Calculated properties

As measured, Co (Fm-3m) has a saturation moment per atom of 1.8 μB (fcc). Co (Fm-3m) was studied in RPBE, where its magnetic moment equals 1.65 Bohr magnetons per atom.

In experiments on MnCoNiAl (alloy, Pm-3m), the saturation moment per atom is 1.225 μB (magnetometry). Within r²SCAN, MnCoNiAl (P4mm) is found to have a magnetic moment of 1.24 Bohr magnetons per atom.